Simulation summary

At the an estimate of Ce³⁺'s light (PBEsol ΔSCF and a learned potential's force constants) level, CaGdLuO4 (Imma) shows an estimated ΔE_Stokes(Ce³⁺) of 0.31 eV and an estimated PL linewidth of each Ce(III) doublet component at T = 300 K of 233 meV.